{"formula": "TlZnPO4", "sg": "P21", "xc": "r2SCAN", "volume [Å³/atom]": 15.0}
{"formula": "CsFeCrO4", "sg": "P31c", "xc": "PBE", "volume [Å³/atom]": 18.8}
{"formula": "vacancy-ordered double perovskite Cs2HfBr6", "xc": "r2SCAN+rVV10", "volume [Å³/atom]": 34.7}
{"formula": "Ba2MnCl6", "sg": "Fm-3m", "xc": "PBE", "volume [Å³/atom]": 26.4}
{"formula": "Y2BiO3Br3", "sg": "P21/m", "xc": "r2SCAN+rVV10", "volume [Å³/atom]": 20.4}
{"formula": "NpSiO4", "sg": "I4_1/amd", "xc": "PBE", "volume [Å³/atom]": 12.9}
{"formula": "Sc2Sb", "sg": "P4/nmm", "lab value": "volume = 23.09 Å³/atom (293 K, diffraction)", "xc": "PBE", "volume [Å³/atom]": 23.4}
{"formula": "NaInSn2Sb4", "sg": "I-4", "xc": "r2SCAN", "volume [Å³/atom]": 36.6}
{"formula": "Mn3Ni4Al", "sg": "R-3m", "xc": "r2SCAN", "volume [Å³/atom]": 12.2}
{"formula": "LiZr2N3", "sg": "C2/m", "xc": "r2SCAN", "volume [Å³/atom]": 11.8}
{"formula": "Na3VO4", "sg": "R3m", "xc": "r2SCAN+rVV10", "volume [Å³/atom]": 12.3}
{"formula": "Fe4AsSe7", "sg": "R3", "xc": "r2SCAN", "volume [Å³/atom]": 16.2}
{"formula": "VBrCl", "sg": "Pbcm", "xc": "r2SCAN+U+rVV10", "volume [Å³/atom]": 23.5}
{"formula": "PaNiAsN", "sg": "P4/nmm", "xc": "r2SCAN", "volume [Å³/atom]": 15.2}
{"formula": "Li2ZrAs2", "sg": "P-3m1", "xc": "r2SCAN", "volume [Å³/atom]": 18.6}
{"formula": "BaTiS3", "sg": "Cc", "lab value": "BaTiS3 (P63/mmc): volume = 22.92 Å³/atom (diffraction)", "xc": "r2SCAN+rVV10", "volume [Å³/atom]": 22.9}
{"formula": "NaInPb2", "sg": "P4/mmm", "xc": "r2SCAN", "volume [Å³/atom]": 27.9}
{"formula": "Cs2SnO3", "sg": "Cmcm", "xc": "r2SCAN", "volume [Å³/atom]": 21.4}
{"formula": "B6P", "sg": "R-3m", "xc": "PBE", "volume [Å³/atom]": 8.8}
{"formula": "K2AgBi", "sg": "P6_3/mmc", "lab value": "K2AgBi (C2221): volume = 35.01 Å³/atom (diffraction)", "xc": "r2SCAN+rVV10", "volume [Å³/atom]": 33.5}
{"formula": "CsTi2BrCl4", "sg": "Cmmm", "xc": "r2SCAN+U+rVV10", "volume [Å³/atom]": 27.8}
{"formula": "B2C", "sg": "P4/mmm", "xc": "r2SCAN", "volume [Å³/atom]": 10.2}
{"formula": "Na3MoF6", "sg": "Fm-3m", "xc": "r2SCAN+U", "volume [Å³/atom]": 14.7}
{"formula": "Na3RhH4", "sg": "Cmcm", "xc": "r2SCAN", "volume [Å³/atom]": 13.3}